[MACE-MPA-0 (machine-learned potential)] cubic platinum diselenide in Pa-3: bulk modulus K = 93 GPa
[DFT (PBEsol)] tetragonal CaScSe2 in P4/mmm: bulk modulus K = 69 GPa
[SevenNet-0 (machine-learned potential)] Zn3Ru2OsF18 in P3: bulk modulus K = 19 GPa
[PET-MAD-S 1.6 (machine-learned potential)] monoclinic AgIr2Cu21 in P2/m: bulk modulus K = 146 GPa
[MEAM (force field)] MnFe2CoNi2 in P4/mmm: bulk modulus K = 183 GPa
[PET-OMAD-S (machine-learned potential)] TiNb7 in I4/mmm: bulk modulus K = 140 GPa
[PET-MAD-S 1.6+D3(BJ) (machine-learned potential)] tetragonal CdZnSiGeAs4 in I-4: bulk modulus K = 67 GPa
[PET-OMat-S (machine-learned potential)] MoCo3Si3Ge in P1: bulk modulus K = 176 GPa
[MACE-MPA-0 (machine-learned potential)] orthorhombic Sc2WBiO8 in Cmmm: bulk modulus K = 150 GPa
[PET-OMAD-S (machine-learned potential)] BaMg2Ag4Zn in R-3m: bulk modulus K = 46 GPa
[SevenNet-l3i5 (machine-learned potential)] trigonal TlHgInCl6 in P312: bulk modulus K = 18 GPa
[hybrid DFT (HSE06)] cubic BaSrScTiO6 in F-43m: bulk modulus K = 157 GPa
[DFT (PBEsol)] orthorhombic MnRhP in Pnma: bulk modulus K = 208 GPa; vs lab value: MnRhP (P-62m): bulk modulus 213.5 GPa (high-pressure X-ray diffraction)
[DFT (PBEsol)] Pd2Ni2Zn3 in R-3m: bulk modulus K = 173 GPa
[r²SCAN+D3(BJ)] monoclinic W3Se5S in Cm: bulk modulus K = 54 GPa
[PET-OMat-S (machine-learned potential)] tetragonal Zr3TiCu2Au6 in I4mm: bulk modulus K = 138 GPa
[PET-OMat-S (machine-learned potential)] CdSiPAs in Cc: bulk modulus K = 66 GPa
[PET-OMAD-S (machine-learned potential)] triclinic Ba4In2Te3Se5 in P1: bulk modulus K = 29 GPa
[DFT (PBEsol)] rhombohedral In2Al2BAs5 in R3m: bulk modulus K = 69 GPa
[PET-OMat-S (machine-learned potential)] Pd5S in P-1: bulk modulus K = 145 GPa
[SevenNet-0 (machine-learned potential)] monoclinic BaSeP2O8 in C2/m: bulk modulus K = 58 GPa
[PET-OMat-S (machine-learned potential)] monoclinic CsCaMnCl6 in C2: bulk modulus K = 12 GPa
[PET-OMat-S (machine-learned potential)] orthorhombic AgHgSCl in Pmma: bulk modulus K = 24 GPa
[PET-OMAD-S (machine-learned potential)] tetragonal Li2CdSiTe4 in I-42m: bulk modulus K = 30 GPa
[DFT (PBEsol)] tetragonal V4MoRh5 in P4/mmm: bulk modulus K = 266 GPa
[PET-OMat-S (machine-learned potential)] monoclinic Ni3Bi2Te2 in C2/m: bulk modulus K = 74 GPa
[DFT (PBEsol)] tetragonal TaFePt2 in I4/mmm: bulk modulus K = 265 GPa
[MACE-MPA-0 (machine-learned potential)] tetragonal Sn4Se5 in I4/m: bulk modulus K = 36 GPa
[MACE-MPA-0 (machine-learned potential)] hexagonal Pd6InSb in P-6m2: bulk modulus K = 136 GPa
[DFT-LDA] tetragonal AuGaTe2 in I-42d: bulk modulus K = 61 GPa
[PET-OMat-S (machine-learned potential)] tetragonal Hf3MnIr2 in P4/mmm: bulk modulus K = 185 GPa
[MACE-MPA-0 (machine-learned potential)] orthorhombic Ba6PdAg5 in Cmmm: bulk modulus K = 21 GPa